Simulation summary

La3Bi6SbAs2 (space group C2/m, No. 12); MVS; density of states within about 0.4 eV of the Fermi level 0.541 states/eV per atom
CsRbLi2S2 (space group P4mm, No. 99); DFT-PBEsol; hole mass (harmonic mean over directions) 1.072 m_e; shear modulus (Hill average) 14.90 GPa; Young's modulus (Hill average) 36.79 GPa; elastic constant C11 49.81 GPa; elastic constant C12 11.38 GPa
Cu2GaBTe4 (space group I-4, No. 82), [100] axis strained by +1%, remaining dimensions unchanged; DFT-PBEsol; lowest optical phonon at the zone centre (negative if imaginary) 59.47 cm⁻¹
β-V2O5 (space group P2_1/m, No. 11); vdW-DF-cx; calculated smallest direct gap 1.810 eV [lab value: V2O5 (Pmmn): smallest direct gap = 2.3 eV (powder, diffuse reflectance)]
PdNiP (space group P-62m, No. 189), using the PdNiAs cell parameters; DFT-PBEsol; lowest optical phonon at the zone centre (negative if imaginary) 54.27 cm⁻¹
Sr2Cd2SiGe (space group P4mm), on the lattice of Sr2Mg2SiGe; MACE-MPA-0 (machine-learned potential); lowest optical phonon at the zone centre (negative if imaginary) 79.74 cm⁻¹
BaMgO2 (space group P3121); DFT-PBEsol; density 4.816 g/cm³; mean distance to the nearest neighbour 2.122 Å; lattice constant a 5.868 Å; lattice constant c 6.715 Å; shortest distance from Mg to another atom 1.945 Å
Fe2CoGe (space group P4/mmm, No. 123); DFT-PBEsol; net moment 1.27 μB per atom [lab value: Fe2CoGe (F-43m): saturation moment per atom = 1.35 μB (polycrystal, 5 K, SQUID magnetometry at 5 T)]